First-principles data

Q: What does PBEsol give for NaCa3Zr4N8 in R-3m?
A: The phonon contribution to the resistivity at T = 300 K along the best-conducting axis is 61.96 μΩ·cm, the ratio of the largest to the smallest principal resistivity is 1.42, the ρ_ph(77 K) from Ziman's resistivity formula is 4.60 μΩ·cm, the temperature coefficient of the phonon-limited resistivity at 300 K is 0.452 % per K, the electron momentum relaxation time at 300 K (Drude model) is 18.1 fs and the plasma frequency (PBEsol) is 1.99 eV.

Q: What does r²SCAN give for HgZnAsBr in Pna2_1?
A: The density is 5.85 g/cm3, the decomposition energy (negative if stable) is 6 meV atom⁻¹ and the crystal binding energy relative to isolated atoms is 2.00 eV atom⁻¹.

Task: estimate the Boltzmann equation in PET-MAD, on a structure that the potential relaxed and DFT didn't result for CaO in P63/mmc (temperature: 300, grain: 20).
Answer: κ_C/(κ_P + κ_C) at 300 K (phonon BTE, ML potential) 2.92 %, four-phonon scattering fraction for heat-carrying phonons at 300 K (BTE, MLIP) 8.9 %, MLIP-BTE mean free path Λ_50 at 50% thermal conductivity accumulation at 300 K 14.1 nm, lattice thermal conductivity along the a axis at 300 K from the Boltzmann transport equation with a machine learning interatomic potential 14.54 W/(m K), lattice thermal conductivity κ_b at 300 K from BTE calculations with an ML potential 14.54 W/(m K) and MLIP-based BTE lattice thermal conductivity along c at 300 K 12.62 W/(m K)
Measurements on CaO (Fm-3m) find a thermal conductivity of 30 W/(m K) (300 K) and a thermal conductivity of 27 W/(m K) (300 K).

Task: estimate the r²SCAN result for an AlNbO3(031) slab in Pmn2_1 (remark: may be polar).
Answer: surface energy 1.8 J/m2

Task: estimate the r²SCAN, averaged at 300 K, over all directions result for ScGaAl2O6 in Pna2_1.
Answer: mean hole effective mass m_h* 4.60 m_0

Task: estimate the HSE06+D3 result for Ga6TeSe4S4 in Pmmn.
Answer: net magnetic moment μ 0.0 μ_B/atom

Q: What does Meep, on r²SCAN+rVV10 with the gap of HSE06 give for LiLa3Y3Al3Se14 in P3?
A: The metalens zone efficiency at 532 nm is 80 %.

Task: estimate the DD-r²SCANH with spin-orbit coupling result for B3 BeTe.
Answer: DD-r2SCANH minimum direct gap minus fundamental gap 1.74 eV

Task: estimate the r²SCAN+D4 result for SbIF2 in Pca2_1.
Answer: atomic volume 25 Å^3/atom

Task: estimate the r²SCAN result for Ta2V3Ge in P63/mmc.
Answer: density 10.90 g/cm3, decomposition energy (negative if stable) 18 meV atom⁻¹, crystal binding energy relative to isolated atoms 5.92 eV atom⁻¹ and total density of states (TDOS) at E_F 1.14 per eV per atom

Task: estimate the r²SCAN result for MgBeGeO4 in Pnma (temperature: 300).
Answer: phonon thermal conductivity along the c axis at 300 K from r2SCAN Boltzmann transport calculations 19.40 W/(m K)

Task: estimate the r²SCAN result for LiLuF4 in I41/a.
Answer: net magnetic moment μ 0.0 μ_B/atom